At the BEEF-vdW level, orthorhombic MgMnPt2 (Cmmm) shows a volume per atom of 16 Å^3/atom.
According to BLYP, AgIn3Sb2Te2 (P-4m2) (+2% biaxial strain in the (001) plane) has a volume per atom of 39 Å^3/atom.
According to DFT-LDA, Mg2SSe (R-3m) has a volume per atom of 18 Å^3/atom.
At the r²SCAN+rVV10 level, MgZn5CdO7 (Cm) shows a volume per atom of 12 Å^3/atom.
According to r²SCAN, rhombohedral LaScS2 (R3m) has a volume per atom of 22 Å^3/atom.
According to PET-OMat-S+D3(BJ) (machine-learned potential), CH3Cl (Cmc21) has a volume per atom of 12 Å^3/atom.
At the optB86b-vdW level, hexagonal MoN2 (P63/mmc) (+2.4% [1-100] uniaxial strain) shows a volume per atom of 10 Å^3/atom.
At the HSE level, orthorhombic Sr2CdO3 (Imm2) (+2.4% biaxial strain parallel to (001)) shows a volume per atom of 16 Å^3/atom.
According to PET-OMat-S (machine-learned potential), Cu3Al (I4/mmm) has a volume per atom of 12 Å^3/atom.
At the GGA-PBEsol level, Rh4Sb3AsSe4 (R3) shows a volume per atom of 19 Å^3/atom.
At the GGA-PBEsol level, cubic Ba2LuSbO6 (Fm-3m) shows a volume per atom of 14 Å^3/atom.
According to SevenNet-l3i5 (machine-learned potential), orthorhombic Ir2CuZn4 (Cmmm) has a volume per atom of 15 Å^3/atom.
At the vdW-DF2 level, orthorhombic Ag2SO2 (Fdd2) (remark: doubtful: it relaxed to a cell whose proportions differ from the given one's by over 8%) shows a volume per atom of 16 Å^3/atom.
According to GGA-PBEsol, Cu2B2STe3 (C2) has a volume per atom of 19 Å^3/atom.
At the SCAN+rVV10 level, orthorhombic ordered BeTe0.75Se0.25 (Amm2) (+3% biaxial strain parallel to (010)) shows a volume per atom of 23 Å^3/atom.
At the MACE-MPA-0 (machine-learned potential) level, ZrZnAg (P4/nmm) shows a volume per atom of 19 Å^3/atom.
According to GGA-PBEsol, cubic Zr4O (Pm-3m) has a volume per atom of 18 Å^3/atom.
Experiment gives CaTe (Fm-3m) a volume of 31.93 Å³/atom (diffraction). At the HSE level, zinc blende CaTe shows a volume per atom of 45 Å^3/atom.
According to optB88-vdW, cubic Y4N3 (Pm-3m) has a volume per atom of 17 Å^3/atom.
At the r²SCAN+rVV10 level, orthorhombic ordered Hf3Te0.5Se1.5 (Amm2) shows a volume per atom of 22 Å^3/atom.
According to HSE, monoclinic Ca3Hf2ZrSb6 (Cm) has a volume per atom of 28 Å^3/atom.
At the PET-OMat-S (machine-learned potential) level, ZrPdLi (Fmm2) shows a volume per atom of 17 Å^3/atom.
According to PET-MAD-S 1.6 (machine-learned potential), cubic ordered VW0.5Mo0.5 (Fm-3m) (at p = 1.5 GPa) has a volume per atom of 14 Å^3/atom.
According to HSE06+D3(BJ), trigonal ZrTiSnS6 (P3m1) (-2% [11-20] uniaxial strain) has a volume per atom of 20 Å^3/atom.
According to r²SCAN, tetragonal Y4Al2O (I4/mmm) has a volume per atom of 24 Å^3/atom.
At the EAM (force field) level, hexagonal TiNiCuAl (P-6m2) shows a volume per atom of 15 Å^3/atom.
Experimentally, CuNiSb2 (P-3m1) has a volume of 18.26 Å³/atom (diffraction). At the r²SCAN level, CuNiSb2 (P-3m1) shows a volume per atom of 18 Å^3/atom.
At the vdW-DF2 level, orthorhombic La4NiIn3 (Pmm2) shows a volume per atom of 33 Å^3/atom.
According to MACE-MPA-0 (machine-learned potential), TiPS (P4/nmm) has a volume per atom of 14 Å^3/atom.
At the GGA-PBEsol level, FrGaO2 (I-42d) (-2.4% biaxial strain in the (001) plane) shows a volume per atom of 18 Å^3/atom.
At the HSE level, tetragonal Ir3Ge (I4/mcm) shows a volume per atom of 14 Å^3/atom.
At the GGA-PBEsol level, triclinic Lu5TlWO12 (P1) shows a volume per atom of 13 Å^3/atom.